Simulation summary

We ran r²SCAN on ZnCa2BaSi2O8 in P-3m1 and found that its volume per atom is 12.5 A^3/atom. We ran PET-OMat-S (machine-learned potential) on Ir3Co4 in R3m and found that its volume per atom is 12.7 A^3/atom. We ran r²SCAN on CuFe3O in Pm-3m and found that its magnetic moment per atom is 1.50 μB/atom. We ran HSE06 on Sn3Gd in Pm-3m (remark: not the ground state; doubtful) and found that its electron spin polarization in an energy window around E_F is -5.53 %. We ran r²SCAN on MgPb4S2Se3 in R-3m and found that its computed E_g^dir is 0.809 eV. When Al5Ni2Co2Ru in R3m is calculated with LDA, the DOS near E_F (about ±0.2 eV) is 0.680 states/eV per atom, the electron spin polarization in an energy window around E_F is 0.17 % and the largest local spin magnetic moment μ_spin is 0.154 Bohr magnetons. We ran MACE-MPA-0 (machine-learned potential) on Ti5Ga2C3 in R-3m and found that its lowest zone-center optical phonon frequency (negative if imaginary) is 82.05 cm^-1. When Mo6CrNb in P4/mmm is calculated with PET-OMat-S (machine-learned potential), the Voigt–Reuss–Hill shear modulus is 97.97 GPa, the polycrystalline Young's modulus (Hill) is 257.8 GPa, the elastic modulus C11 is 357.0 GPa, the elastic modulus C12 is 193.4 GPa, the elastic modulus C13 is 149.2 GPa and the elastic modulus C33 is 403.4 GPa. We ran PBEsol on GaIr4Mn3 in Pmmm (-1.6% biaxial strain parallel to (001)) (remark: doubtful) and found that its volume per atom is 13.0 A^3/atom. We ran r²SCAN on Ni3La2 in Cmce (-1% strain applied along the [001] axis) and found that its cell parameter a is 4.974 Å, its length of lattice vector b is 9.642 Å, its lattice constant c is 7.881 Å, its mass density is 7.977 g cm⁻³, its nearest-neighbor distance averaged over all atoms is 2.664 Å and its shortest bond length from Ni to its first coordination sphere is 2.487 Å. Experiment gives Ni3La2 (Cmce) a = 5.114, b = 9.732, c = 7.907 Å (diffraction, on the paper's own axes). We ran HSE06 on ThNa2As2 in P-3m1 and found that its volume per atom is 26.3 A^3/atom. When RhFe4Cr in F-43m (+0.75% biaxial strain parallel to (001)) is calculated with SevenNet-0 (machine-learned potential), the volume per atom is 11.5 A^3/atom.